| formula | space group | case | experiment | theory | remark | result |
|---|---|---|---|---|---|---|
| BaScGa | P4/nmm, No. 129 | - | - | SevenNet-l3i5 (machine-learned potential) | doubtful: it relaxed to a cell whose proportions differ from the given one's by over 8%; without LO-TO splitting | maximum zone-center phonon frequency (no LO-TO splitting) 223 1/cm |
| ZrMoSe3Te | P3m1, No. 156 | - | - | rVV10 | without LO-TO splitting | maximum zone-center phonon frequency (no LO-TO splitting) 266 1/cm |
| ZnPtNi2N | P4/mmm, No. 123 | - | - | DFT (r2SCAN) | - | bulk modulus B0 209 GPa |
| YCr2SiP | I4mm | - | - | hybrid DFT (HSE06) | not the ground state | calculated band gap 0.00 eV |
| Rb2NaZnF6 | Fm-3m, No. 225 | - | - | DFT (PBEsol) | without LO-TO splitting | maximum zone-center phonon frequency (no LO-TO splitting) 442 1/cm |
| ordered TlCd0.5Zn0.5F3 | P4/mmm, No. 123 | +2.4% biaxial strain parallel to (001) | - | DFT (r2SCAN) | without LO-TO splitting | maximum zone-center phonon frequency (no LO-TO splitting) 497 1/cm |
| θ-TaN | - | - | - | DFT (r2SCAN) | - | DOS within ~0.4 eV of EF 0.039 states/eV per atom; maximum phonon frequency at Γ (simulation cell) 597.0 1/cm |
| TiHfSSe3 | P3m1 | at 1.5 GPa | - | rVV10 | without LO-TO splitting | maximum zone-center phonon frequency (no LO-TO splitting) 311 1/cm |
| CuSnBi | F-43m, No. 216 | external pressure of 4.5 GPa | - | GAM | - | calculated band gap 0.00 eV |
| AgAlO2 | I-42d, No. 122 | - | - | vdW-DF | - | lowest zone-center optical phonon frequency (negative if imaginary) 61.45 1/cm |
| InAlB2As4 | Pmm2 | - | - | DFT (PBEsol) | - | lowest zone-center optical phonon frequency (negative if imaginary) 54.99 1/cm |
| Cs2AgRhCl6 | P-3m1 | - | - | DFT (r2SCAN) | - | ε(0) 6.5 |
| NbPt2 | Immm | - | volume = 15.60 Å³/atom (diffraction) | DFT (r2SCAN) | - | V/N 15.8 Å³/atom |
| Ti5Pd | Cmmm, No. 65 | - | - | hybrid DFT (HSE06) | - | ΔHf -0.17 eV atom⁻¹ |
| BN | Fmm2, No. 42 | [001], [010] shear strain component = +3.6% | - | GFN1-xTB (tight binding) | - | energy relative to the unstrained structure 0.003 meV atom⁻¹; shearing stress -0.006 GPa |
| Cu2MnSnSSe3 | Cm, No. 8 | - | - | hybrid DFT (HSE06) | doubtful | calculated band gap 0.88 eV |